Calculated properties

- ordered GaTe$_{0.5}$Se$_{0.5}$, nanosheet: GGA-PBEsol (remark: doubtful) IP 5.60 eV
- β-germanium nitride(0001) surface, 7.8 Å thick film: PBEsol+D3(BJ) IP 5.82 eV
- Na2Bi2S3Te [Cm], (010) surface, 4.2 Å film: PBE0@PBE IP 5.82 eV
- rhombohedral tungsten disulfide, nanosheet, 2-layer stack: PBE0@PBE (remark: doubtful) IP 5.88 eV [measured: WS2 (R3m): ionisation energy = 5.74 eV (film, 1 layer)]
- LiBeAs [P4/nmm], (001) surface, 18.2 Å film: DFT-LDA IP 3.37 eV
- MgZnO2 [P3m1], (11-20) surface, 4.9 Å film: PBE+D3(BJ) IP 5.71 eV
- A-type scandia(0001) surface, 11.1 Å thick film: DFT-LDA IP 7.44 eV
- tetragonal In$_{3}$P$_{2}$As(100) surface [I$\bar{4}$m2, no. 119], 8.5 Å thick film: HSE06@PBE IP 5.45 eV
- rhombohedral BiSbSeTe$_{2}$ [R3m, no. 160], nanosheet, layer count 1: HSE06@PBE (remark: doubtful) IP 5.40 eV
- rhombohedral AuSbTe$_{2}$(11$\bar{2}$0) surface [R3m, no. 160], 4.2 Å thick film: GGA-PBEsol IP 3.99 eV
- ordered In0.5Al0.25Ga0.25P [Cm], (010) surface, 10.1 Å thick: PBE0@PBE IP 6.13 eV
- CsKO [F-43m], (110) surface, 11.7 Å film: HSE06@PBE IP 3.34 eV
- Sb2Te3, neutral Te vacancy (3-fold site) in a sheet, 35-atom cell: GGA-PBE IP 4.58 eV
- rhombohedral ordered Ga$_{0.5}$Al$_{0.5}$Sb(11$\bar{2}$0) surface [R3m, no. 160], 6.6 Å thick film: HSE IP 5.15 eV
- orthorhombic BAl$_{2}$As$_{2}$Sb(100) surface [Imm2, no. 44], 5.8 Å thick film: DFT-LDA IP 5.17 eV
- hafnia, film with its surfaces parallel to the (100) planes, roughly 10 Å in thickness, outermost O sites occupied by Se: HSE06@PBE IP 6.14 eV
- orthorhombic Sc$_{3}$Lu$_{2}$N$_{5}$(010) surface [Immm, no. 71], 6.9 Å thick film: GGA-PBE IP 3.38 eV
- rhombohedral GaInSeTe [R3m, no. 160], nanosheet, 3-layer stack: r2SCAN+D3(BJ) (remark: doubtful) IP 5.01 eV
- zinc telluride(110) surface, 8.7 Å thick film: HSE06@PBE IP 5.73 eV [measured: ionisation energy = 5.75 eV ((110) face)]
- rhombohedral SnGeSeTe(11$\bar{2}$0) surface [R3m, no. 160], 8.5 Å thick film: rev-vdW-DF2 IP 4.81 eV
- trigonal AlSc$_{2}$N$_{3}$(10$\bar{1}$0) surface [P$\bar{3}$m1, no. 164], 5.4 Å thick film: DFT-LDA IP 5.12 eV
- Pb3SSe2 [Immm], (010) surface, 12.1 Å film: GGA-PBEsol IP 4.45 eV
- monoclinic sodium hydroxide(010) surface, 8.4 Å thick film: r2SCAN+D4 IP 4.45 eV
- Ge$_{3}$H, nanosheet, outermost H replaced by F: r²SCAN IP 7.17 eV